crystal & symmetry & theory & remark & net magnetization [μB/atom] & expt. \\
\hline
GaMo4S8 & F-43m & BEEF-vdW & - & 0.08 & - \\
Li2EuGeS4 & I-42m & GGA-PBE & - & 0.87 & - \\
h-HoMnO3 & - & SCAN & 4f moments left out & 0.27 & - \\
fluorite-type LaH2 & - & revPBE & - & 0.00 & - \\
Gd(NO3)(OH)2 & P2_1 & HSEsol & in its own antiferromagnetic order & 0.00 & - \\
EuAuSb & P63/mmc & AM05 & - & 2.33 & saturation moment per atom = 2.273 μB (single crystal, in a saturating field, in the basal plane, Isothermal magnetization at 2 K) \\
GdSi & Pnma & r²SCANh & in its own antiferromagnetic order & 0.00 & saturation moment per atom = 3.65 μB (single crystal, in a saturating field, 4.2 K, pulsed-field magnetization up to 40 T) \\
1T-VCl2 & - & vdW-DF-cx & in its own antiferromagnetic order & 0.00 & - \\
monoclinic CuF2 & P21/c & vdW-DF2 & in its own antiferromagnetic order & 0.00 & - \\
Cs-I & - & r²SCAN+rVV10 & - & 0.00 & - \\
cubic CoSe2 & - & optB86b-vdW & - & 0.04 & - \\
Gd4GaSbS9 & Aea2 & vdW-DF2 & in its own antiferromagnetic order & 0.00 & - \\
A15 Nb3Pb & - & GGA-PBEsol & - & 0.00 & - \\
Yb2Ni12P7 & P-6 & revPBE & - & 0.00 & - \\
TbMnO3 & Pnma & MS2 & in its own antiferromagnetic order; 4f moments left out & 0.00 & - \\
A15 V3Ga & Pm-3n & rVV10 & - & 0.00 & - \\